DFT results

With DFT (LDA), we obtain for AlGa2NAs2 (Imm2) a theoretical Eg of 0.00 eV. Calculations on SiWO5 (Amm2, no. 38) with DFT-HSE06 yield a theoretical Eg of 0.00 eV. Calculations on hexagonal digallium trisulfide (+1% equibiaxial strain in (11-20)) with HSEsol yield a theoretical Eg of 2.79 eV. Experimentally, unstrained Ga2S3 (monoclinic, Cc) has a band gap of 3.05 eV (single crystal, 300 K, thermoreflectance). With DFT-HSE06, we obtain for Sr5MgO6 (C2/m, no. 12) a theoretical Eg of 4.91 eV.